Task: estimate the B3LYP result for YAlTa2O8 [I-4].
Answer: theoretical band gap 5.28 eV

Experimentally, C2H5O3Re (P21/c) at ambient pressure has a volume of 11.16 Å³/atom (150 K, diffraction).
Q: What does r2SCAN+D3(BJ) give for C2H5O3Re [P21/c] (under an applied pressure of 6 GPa)?
A: The V/N is 8.4 Å3/atom.

Task: estimate the ωB97X result for YGaCO [P63mc].
Answer: theoretical band gap 7.03 eV

Q: What does DFT (PBEsol) give for HfCu4Zn [F-43m] (-1.5% uniaxial strain along [110])?
A: The density of states N(E) averaged over approximately E_F ± 0.2 eV is 0.195 states/eV per atom, the strain energy is 1.949 meV/atom and the longitudinal stress in uniaxial tension (+) or compression (−) is -3.084 GPa.

Q: What does DFT (PBEsol) give for WAlO4 [C2/m] (ε_biax = +2.4% in the (001) plane, all other strains zero) (remark: doubtful)?
A: The hole effective mass m_h* harmonically averaged over directions is 5.790 m_e.

Task: estimate the hybrid DFT (HSE06) result for Mo2TiCrN4 [Imma] (remark: doubtful).
Answer: theoretical band gap 0.00 eV

Task: estimate the DFT (r2SCAN) result for MgIrRhAl [F-43m] (+3% biaxial strain in the (001) plane).
Answer: theoretical band gap 0.00 eV

Task: estimate the hybrid DFT (HSE06) result for Pb7SiC4 [P3m1].
Answer: density of states N(E) averaged over approximately E_F ± 0.4 eV 0.254 states/eV per atom

Task: estimate the DFT (PBEsol) result for BaLaFe2O5 [P4/mmm] (AFM, alternating (001) planes).
Answer: V/N 12.8 Å3/atom

Q: What does r2SCAN+D3(BJ) give for C6H6BFO2 [P21/c] (biaxial ε_∥ = +1%, (010) plane)?
A: The hole effective mass m_h* harmonically averaged over directions is 3.739 m_e, the strain energy is 0.210 meV/atom and the mean in-plane normal stress in the tension-positive convention is 0.355 GPa.

Q: What does MACE-MPA-0 (machine-learned potential) give for Mg3Al2O6 [R3m]?
A: The single-crystal elastic constant C44 is 49.07 GPa, the polycrystalline Poisson's ratio ν (Hill average) is 0.365, the longitudinal sound velocity v_l (polycrystalline) is 8.379 km s⁻¹, the v_t (polycrystal) is 3.864 km s⁻¹ and the Debye characteristic temperature from elastic data is 583.6 K.

Task: estimate the DFT (PBEsol) result for CoPt2AgAl4 [Pmmm].
Answer: density of states N(E) averaged over approximately E_F ± 0.2 eV 0.397 states/eV per atom, degree of spin polarisation around E_F -15.28 % and highest spin magnetic moment among all atomic sites 0.681 Bohr magnetons